Simulation summary

compound & symmetry & system & method & calculated band gap E$_g$ [eV] & expt. \\
\hline
Mg$_2$HgCd$_2$S$_5$ & R3m & - & DFT-HSE06 & 1.91 & - \\
Ruddlesden-Popper distrontium titanate & I4/mmm & - & HISS & 4.25 & band gap = 3.33 eV (Ruddlesden-Popper n=1 layered perovskite, tetragonal, powder, UV-Vis diffuse reflectance) \\
BiNaK$_2$ & P6$_3$/mmc & biaxially strained by -1% in the (0001) plane & DFT-HSE06 & 0.39 & - \\
Y5C & R-3m & on the lattice of La5C & r2SCAN+SOC & 0.00 & - \\
trisodium arsenide & P6$_3$/mmc & lattice parameters set to Na$_3$Sb values & DFT (LDA) & 0.00 & - \\
L12 FePd3 & Pm-3m & - & DFT-r2SCAN & 0.00 & band gap = 0 eV (a metal, no gap) \\
InLuCsF$_7$ & Amm2 & - & DFT-HSE06 & 7.02 & - \\
La$_2$Cs$_2$SSe$_3$ & P3m1 & biaxially strained by +0.75% in the (0001) plane & DFT-HSE06 & 3.06 & - \\
CaSc2ZrO6 & R3 & +2.4% shear strain between [11-20] and [0001] & r2SCAN0 & 7.23 & - \\
Al$_6$InN$_7$ & R3m & ε_[0001] = -0.5%, uniaxial & DFT-HSE06 & 2.59 & - \\
Hf$_2$N$_2$S & P$\bar{3}$m1 & ε_[0001] = +2.25%, uniaxial & DFT-HSE06 & 1.45 & - \\
AgCdPO4 & I-4 & on the lattice of NaCdPO4 & DFT-HSE06 & 3.13 & - \\